Computed values

## Al<sub>6</sub>HfTcSi<sub>16</sub>O<sub>42</sub>(O<sub>2</sub>)<sub>3</sub> (#1)
HSE06 results
calculated bandgap: 3.47 eV

## Ti<sub>5</sub>CoSb<sub>2</sub> (#140)
r2SCAN results
bulk modulus B: 118 GPa

## Li2ScInO4 (I-4m2)
r2SCAN results
D<sub>calc</sub>: 4.69 g/cc
signed distance to the hull of all other phases (positive above): 21 meV atom⁻¹
cohesive energy: 5.20 eV atom⁻¹

## SrSnF<sub>6</sub> (#148)
DD-RSH-CAM with spin-orbit coupling results
calculated bandgap: 11.25 eV

## Nb<sub>3</sub>Ge (#123), neutral niobium vacancy (V<sub>Nb</sub>)
r2SCAN results
change in total cell magnetization due to one vacancy: 0.00 Bohr magnetons

## Mn8AlSi7N16 (I-4)
r2SCAN results
modulus of rigidity: 98 GPa
E: 251 GPa

## ZnBeTe2 (Pmn21)
DD-r2SCANH with spin-orbit coupling results
calculated bandgap: 2.72 eV

## CuAlSi<sub>2</sub>O<sub>6</sub> (#15)
HSE06 results
calculated bandgap: 3.79 eV

## TiTa<sub>3</sub>Si<sub>2</sub>(20-1) surface (#11)
r2SCAN results
surface energy: 2.74 J/m2

## Ca<sub>2</sub>ThMoO<sub>4</sub>(PO<sub>4</sub>)<sub>2</sub> (#141)
a hybrid's calculation of manganese's light (HSE06 ΔSCF on r2SCAN+U's structure, scaled to measurement) results
photon energy of Mn(II) emission: 2.3 eV

## La<sub>24</sub>MnPdCu<sub>22</sub>Bi<sub>32</sub> (#82)
r2SCAN+rVV10 results
D<sub>calc</sub>: 9.48 g/cc
cohesive energy: 4.30 eV atom⁻¹

## LiAsN<sub>2</sub> (#122)
r2SCAN+rVV10 results
E<sub>f</sub>: -0.29 eV atom⁻¹

## CrCoAs (#189)
r2SCAN results
maximum local magnetic moment: 3.13 Bohr magnetons
magnetisation μ<sub>0M</sub>: 1.25 T
abs(P(E<sub>F</sub>)): 44 %
energy by which FM order is favored over the best competing order: 33 meV per magnetic atom

## RbBaVSe<sub>4</sub> (#62)
r2SCAN results
V/N: 31.3 Å3/atom

## Ba<sub>2</sub>Sc<sub>7</sub>Hf<sub>2</sub>In<sub>3</sub>C<sub>3</sub>O<sub>2</sub> (#99)
r2SCAN results
D<sub>calc</sub>: 5.86 g/cc
signed distance to the hull of all other phases (positive above): 100 meV atom⁻¹
cohesive energy: 5.45 eV atom⁻¹
electronic density of states at the Fermi level N(E<sub>F</sub>): 0.34 per eV per atom

## NbRhSn half-Heusler
r2SCAN results
V/N: 19.5 Å3/atom
experimental value: volume 19.21 Å³/atom (diffraction)

## Mn2Sc2O7 (Fd-3m)
r2SCAN results
modulus of rigidity: 132 GPa
E: 333 GPa

## TaCo(10-11) surface (#166)
r2SCAN results
surface energy: 2.96 J/m2

## Sc<sub>3</sub>Si<sub>2</sub> (#127)
r2SCAN results
remark: the magnetic order is undecided
total magnetic moment per atom: 0.12 μ_B/atom

## ringwoodite (Mg<sub>2</sub>SiO<sub>4</sub>), (100) slab
r2SCAN results
ionization potential (IP): 7.74 eV

## La5Ni2PtGa2Si3BrF (P3m1)
r2SCAN+rVV10 results
remark: the magnetic order is undecided
total magnetic moment per atom: 0.01 μ_B/atom

## MgInI3 (Pnma)
r2SCAN results
modulus of rigidity: 8 GPa
E: 19 GPa

## InAlF<sub>4</sub>(010) surface (#9)
r2SCAN results
surface energy: 0.47 J/m2

## double perovskite Sr₂CdWO₆ (P2₁/c)
r2SCAN results
bulk modulus B: 137 GPa

## Ca2Fe2O5 (Ima2)
r2SCAN results
E<sub>f</sub>: -2.42 eV atom⁻¹
experimental value: Ca2Fe2O5 (Pnma): formation enthalpy -511.3 kcal/mol (298 K)

## rock-salt MgS, put: donor, on: cation, density: saturated, kelvin: 300, level: hse06-edges
py-sc-fermi, on r2SCAN's energies with HSE06's band edges results
common logarithm of the number of conduction electrons per cubic centimetre at 300 K: 3.2
E<sub>CBM</sub> − E<sub>F</sub> (T = 300 K): 0.95 eV

## LiVO<sub>3</sub>·H<sub>2</sub>O (#11)
r2SCAN+rVV10 results
D<sub>calc</sub>: 2.87 g/cc
cohesive energy: 4.82 eV atom⁻¹

## Rb<sub>3</sub>Y<sub>4</sub>Cu<sub>6</sub>O<sub>4</sub>I<sub>13</sub> (#51)
r2SCAN results
D<sub>calc</sub>: 4.86 g/cc
signed distance to the hull of all other phases (positive above): 12 meV atom⁻¹
cohesive energy: 3.95 eV atom⁻¹

## Mn<sub>6</sub>Fe<sub>4</sub>Ge<sub>3</sub>Si<sub>3</sub> (#189)
r2SCAN results
total magnetic moment per atom: 1.72 μ_B/atom

## LiCuSi<sub>2</sub>B<sub>12</sub> (#9)
r2SCAN results
bulk modulus B: 180 GPa

## LiSrCdInSe₄ (I4̄, tetragonal)
r2SCAN results
ionisation energy of a hydrogen-like donor: 24.1 meV
donor Bohr radius: 24.0 Å
static relative permittivity ε<sub>r</sub> screening a point charge: 12.4

## TaMo<sub>2</sub>C<sub>3</sub> (#194)
PBEsol results
modulus of rigidity: 237 GPa
E: 582 GPa